DFT results

α-PbO2-type GeO2 by DFT (PBE) → atomic volume 9.5 Å3/atom; vs experiment: GeO2 (P42/mnm): volume = 9.26 Å³/atom (diffraction)
In3GaAl3P7 in #160 by GFN1-xTB (tight binding) → atomic volume 23.6 Å3/atom